Calculated properties

formula	space group	case	method	theoretical E$_{gap}$ [eV]	lab value
thallium triiodide (TlI$_{3}$)	Pnma	(001) surface plane, 19.1 Å thick film	HSE12	2.9	-
(10-10)-oriented MgYPd surface	P-62m	19.2 Å thick film	PBEsol	0.0	-
CsNa5Bi2	P3m1	(11-20) surface, 13.6 Å film	N12-SX	0.2	-
(110)-oriented BaSr$_{2}$Ca$_{3}$ surface	P4/mmm	9.7 Å thick film	HSE06	0.0	-
(101)-oriented Rh$_{4}$Ni surface	I4/m	9.4 Å thick film	r2SCAN	0.0	-
(311)-oriented cubic magnesium silicide surface	-	11.4 Å thick film	HSE06	0.4	bulk Mg2Si (Fm-3m): band gap 0.77 eV (extrapolated to 0 K)
(110)-oriented MgNi$_{2}$Ga surface	P4/mmm	6.2 Å thick film	HSE06	0.0	-
Ga$_{5}$InSb$_{4}$As$_{2}$	P1	-	LDA	0.0	-
(001)-oriented SrCaAg surface	C2/m	7.2 Å thick film	HSE06	0.0	-
(10-11)-oriented KRuO$_{3}$ surface	R-3m	13.4 Å thick film	AM05	0.0	-
AlSiP3	Pnma	(001) surface, 12.1 Å film	HSE12s	0.9	-
Li2ZrO3	Cmmm	(010) surface, 9.5 Å film	HSE06	5.4	bulk Li2ZrO3 (C2/c): smallest direct gap 5.5 eV (powder, UV-vis diffuse reflectance)
(010)-oriented TaNb$_{3}$As$_{2}$P$_{2}$ surface	Cm	5.1 Å thick film	r2SCAN	0.0	-
(11-20)-oriented Fe$_{5}$Co surface	P-3m1	7.9 Å thick film	HSE12s	0.0	-
Cu$_{4}$SnGeTe$_{6}$	Cm	-	HSE06	0.0	-
(100)-oriented Cs$_{2}$CuAuBr$_{6}$ surface	I4/mmm	15.1 Å thick film	r2SCAN	0.7	-